Simulation summary

1. NiO in Pm-3m: DFT (r2SCAN) (remark: not the ground state) V/N 9 Å³/atom [expt.: NiO (Fm-3m): volume 9.11 Å³/atom (diffraction)]
2. Pt6Mn5Ru in C2/m: DFT (r2SCAN) (remark: not the ground state; doubtful) density of states within about 0.4 eV of the Fermi energy 0.678 states/eV per atom, electron spin polarization in an energy window around EF 17.25 %, maximum atom-resolved spin moment 4.087 Bohr magnetons
3. CeIrAl4Ga2 in P4/mmm, at 1.5 GPa: hybrid DFT (HSE06) density of states within about 0.2 eV of the Fermi energy 0.330 states/eV per atom
4. MnNiV2O7 in C2, -3% uniaxial strain parallel to [001]: MACE-MPA-0 (machine-learned potential) (remark: not the ground state) strain energy Es 3.693 meV per atom, uniaxial stress (+ tensile, − compressive) -2.965 GPa
5. VSb3Se8 in R-3m: PBEsol+DMFT highest long-lived on-site d-electron moment in the paramagnetic (PM) phase 1.717 Bohr magnetons, largest instantaneous d-electron local moment 2.348 Bohr magnetons
6. CaAsF in Cmcm: DFT (PBEsol) lowest ω_opt(Γ) (< 0 if imaginary) 96.21 cm^-1
7. GaS in P-3m1: revPBE0 computed minimum direct energy gap 3.426 eV [expt.: GaS (P63/mmc): smallest direct gap 2.8 eV (298 K, approximate one-photon absorption edge)]
8. TaMoCo3Cu in R3m: HSEsol magnetization M 1.3 μB per atom